Computed values

When monoclinic ordered Mg₀.₇₅Zn₀.₂₅Se [Cm, no. 8] is calculated with MACE-MPA-0 (machine-learned potential), the GH is 18.74 GPa, the VRH Young's modulus is 49.77 GPa, the largest normal-mode wavenumber at the simulation cell's Brillouin-zone center is 281.3 cm⁻¹, the Voigt-Reuss-Hill Poisson ratio ν_VRH is 0.328, the vL (polycrystal) is 4.523 km s⁻¹ and the isotropic aggregate VS is 2.289 km s⁻¹.
We ran r2SCANh on monoclinic Ca2 Mg1 N2 [C2/m, no. 12] and found that its theoretical electronic band gap is 1.19 eV.
When Pb3ZnSTe2Se [Pm] (-1.2% uniaxial strain along [001]) is calculated with GGA-PBEsol, the V/N is 29.4 Å3/atom.
We ran vdW-DF-cx+U on AlGaP2O8 [Cm] and found that its theoretical electronic band gap is 3.87 eV.
When trigonal As2 La1 Mg2 [P3̄m1, no. 164] is calculated with GGA-PBEsol, the incompressibility is 66 GPa.
When CaMgCu [I4mm] is calculated with SCAN, the V/N is 22.0 Å3/atom.
As measured, HfSe2 (P-3m1) has a band gap of 1.13 eV (1T octahedral layered). When 1T-HfSe₂ [P3̄m1, no. 164] is calculated with LDA (remark: doubtful: the gap is so narrow that the bands may be crossed or inverted), the theoretical electronic band gap is 0.03 eV.
Experimentally, unstrained Si (Fd-3m) has a volume of 20.02 Å³/atom (diffraction). We ran GGA-PBEsol on bct Si [I4/mmm, no. 139] (-0.75% [001] uniaxial strain) and found that its V/N is 21.1 Å3/atom.